Calculated properties

According to HSE06, the (010) surface of η-AuSn4 (Ccce) (5.9 Å film) has a calculated bandgap energy of 0.00 eV. At the PBEsol+D3(BJ) level, Rb₂KCs₃S₆ (Imm2) shows a calculated bandgap energy of 1.74 eV. At the HSE06 level, the (100) facet of CoZrBC (P4/nmm) (t_film = 8.4 Å) shows a calculated bandgap energy of 0.00 eV. At the HSE06 level, BiIrY (P-62m) shows a calculated bandgap energy of 0.00 eV. At the HSE06 level, a (110)-oriented slab of Zn₅Ir₄ (thickness ≈ 11 Å, indexed as {100} in the underlying cubic cell, Li substituted for the outermost Zn) shows a calculated bandgap energy of 0.00 eV. According to PBEsol, IrAl3 (Cmcm) has a calculated bandgap energy of 0.00 eV. At the LDA level, SnB₂O₃F₂ (Cm) shows a calculated bandgap energy of 4.45 eV. Experimentally, SnB2O3F2 (P31m) has a band gap of 5.1 eV (powder, UV-vis reflectance). According to r2SCAN, the (010) facet of ordered AlP₀.₄As₀.₄Sb₀.₂ (Cm) (t_film = 6.0 Å) has a calculated bandgap energy of 0.57 eV. At the HSE06 level, the (110) surface of V4Mo5 (I4/mmm) (19.4 Å film) shows a calculated bandgap energy of 0.00 eV. At the HSE06 level, the (110) facet of AuPdCa₂ (Fm-3m) (t_film = 5.0 Å) shows a calculated bandgap energy of 0.00 eV. At the PBEsol level, the (10-10) facet of InZr₂ (P6₃/mmc) (t_film = 8.7 Å) shows a calculated bandgap energy of 0.00 eV. At the r2SCAN level, a (110)-oriented slab of HfO₂ (slab thickness of about 11 Å) shows a calculated bandgap energy of 4.36 eV.